Simulation summary

compound, symmetry, method, formation energy [eV/atom], expt.
ordered CaIn0.8Ga0.2, P4/mmm, DFT (r2SCAN), -0.56, -
NpCm2N4, Pbam, DFT (r2SCAN), -1.56, -
Y2Ni2Al3, C2/m, DFT (r2SCAN), -0.61, -
YMo2Al4, I4/mmm, DFT (r2SCAN), -0.42, -
AuAs2, Pa-3, DFT (r2SCAN), 0.00, -
GdPd, Cmcm, DFT (r2SCAN), -0.85, "formation enthalpy -165.2 kJ/mol (powder, direct synthesis calorimetry)"
La7BBr12, R-3, r2SCAN+rVV10, -1.90, -
K4ScPu3Te8, R-3m, r2SCAN+rVV10, -1.46, -
Ca2Ni3Sn5, Cmc21, DFT (r2SCAN), -0.40, -
MgCuGe, I4/mmm, DFT (r2SCAN), -0.16, -
ScMg2Pd9, P4/mmm, DFT (r2SCAN), -0.59, -
PuWC2, Pnma, DFT (r2SCAN), -0.29, -
Fe7Pt, Im-3m, DFT (r2SCAN), -0.12, -
BaMgTiF7, P21/c, r2SCAN+U, -3.91, -
Y2Ir3Zn, R-3m, DFT (r2SCAN), -0.78, -
CaSi(PO4)2, C2/m, DFT (r2SCAN), -2.79, -
Ca3Ni2Al7, R-3m, DFT (r2SCAN), -0.42, -
Nb7O13, P-1, DFT (r2SCAN), -2.68, -
RbLuHgS3, Cmcm, r2SCAN+rVV10, -1.45, -
IrTeCl2, C2/m, DFT (r2SCAN), -0.60, -
Ca3TaO6, R-3, DFT (r2SCAN), -3.06, -
Cs2CrI4, I4/mmm, r2SCAN+U+rVV10, -1.27, -
Rb3P2Br9, P-3m1, r2SCAN+rVV10, -1.09, -
Ru2GaSb, Fm-3m, DFT (r2SCAN), -0.17, -
Ba10MgMn6O24F2, P1, r2SCAN+U, -2.55, -
ScNi7, Fm-3m, DFT (r2SCAN), -0.10, -
Ba4PdAg3, Pmm2, DFT (r2SCAN), -0.34, -
Na2YScO4, P2/m, DFT (r2SCAN), -3.05, -
Sr2HTeF, I-4m2, DFT (r2SCAN), -2.27, -
PaH3F9, Cc, r2SCAN+rVV10, -2.56, -
TiIrGa5, P4/mmm, DFT (r2SCAN), -0.41, -
NbI2Br2, Immm, r2SCAN+rVV10, -0.83, -